crystal & space group & case & method & remark & highest phonon wavenumber at q = 0 (without LO–TO splitting) [1/cm] & expt. \\
\hline
ZnRhCuSi & F-43m & - & HSE06 & without LO-TO splitting & 257 & - \\
Na$_{2}$Sb$_{2}$STe$_{2}$Se & P1, no. 1 & - & GGA-PBEsol & without LO-TO splitting & 302 & - \\
Al$_{2}$PSb & R3m, no. 160 & at 4 GPa & r²SCAN & without LO-TO splitting & 462 & - \\
SnCa$_{2}$Te$_{3}$ & P$\bar{3}$m1, no. 164 & - & rev-vdW-DF2 & without LO-TO splitting & 220 & - \\
SrIrCuZn & R3m & - & HSE06 & without LO-TO splitting & 230 & - \\
BaGeTe2 & #166 & - & GGA-PBEsol & without LO-TO splitting & 138 & - \\
MgCd2Zn3Te6 & P3m1 & - & HSE06 & without LO-TO splitting & 278 & - \\
IrTi$_{2}$N & R$\bar{3}$m, no. 166 & - & r²SCAN & without LO-TO splitting & 598 & - \\
GaSn$_{2}$CuO$_{4}$ & C2/m, no. 12 & - & HSE12s & without LO-TO splitting & 670 & - \\
ZrCu4Sn & F-43m & - & MACE-MPA-0 (machine-learned potential) & without LO-TO splitting & 265 & - \\
RbCsSe & P4$_{2}$/mmc, no. 131 & - & HSE06 & without LO-TO splitting & 105 & - \\
ZrSe$_{2}$ & P6$_{3}$mc, no. 186 & - & r2SCAN+rVV10 & without LO-TO splitting & 263 & - \\
GaAlMg$_{3}$Se$_{6}$ & R3m, no. 160 & +3% uniaxial strain along [1-100] & PET-OMAD-S+D3(BJ) (machine-learned potential) & without LO-TO splitting & 363 & - \\
PdPtTe2 & Pmmm & - & GGA-PBEsol & without LO-TO splitting & 229 & - \\
NbHf$_{2}$Sb & P4/mmm, no. 123 & - & PET-OMat-S (machine-learned potential) & without LO-TO splitting & 191 & - \\
TiS3 & Cmcm & -0.75% biaxial strain in the (010) plane & rVV10 & without LO-TO splitting & 529 & unstrained TiS3 (monoclinic, P21/m): highest zone-centre phonon = 556 cm⁻¹ (300 K, Raman spectroscopy) \\
In$_{2}$CoAgAu$_{2}$ & P$\bar{4}$m2, no. 115 & - & GGA-PBEsol & not the ground state; without LO-TO splitting & 175 & - \\
InAu$_{2}$Pd & I$\bar{4}$m2, no. 119 & - & HSE06 & without LO-TO splitting & 152 & - \\
InKS$_{2}$ & P3m1, no. 156 & - & PET-OMat-S (machine-learned potential) & without LO-TO splitting & 274 & - \\
Zn$_{3}$InAu$_{2}$ & P$\bar{4}$m2, no. 115 & - & GGA-PBEsol & without LO-TO splitting & 176 & - \\
Zn2HgSe2Te & Cm & +1.5% shear strain between [100] and [010] & r²SCAN & without LO-TO splitting & 211 & - \\
In$_{2}$ZnGeN$_{4}$ & I$\bar{4}$2m, no. 121 & - & r²SCAN & without LO-TO splitting & 698 & - \\
PdMoTiHf & P4mm, no. 99 & - & GGA-PBEsol & without LO-TO splitting & 279 & - \\
defect chalcopyrite Ga$_{2}$MnS$_{4}$ & - & +1.5% biaxial strain in the (001) plane & HSE06 & without LO-TO splitting & 359 & - \\